| Formula | Symmetry | System | Theory | Remark | Cell volume per atom [Å3/atom] | experiment |
|---|---|---|---|---|---|---|
| GaIn6Sb7 | R3 | - | vdW-DF3-opt1 | - | 34 | - |
| C34H22S4 | C2/m | under 1.5 GPa pressure | CHGNet 0.3.0+D3(BJ) (machine-learned potential) | doubtful: it relaxed to a cell whose proportions differ from the given one's by over 8% | 9 | C34H22S4 (C2/m) at ambient pressure: volume 11.16 Å³/atom (150 K, diffraction) |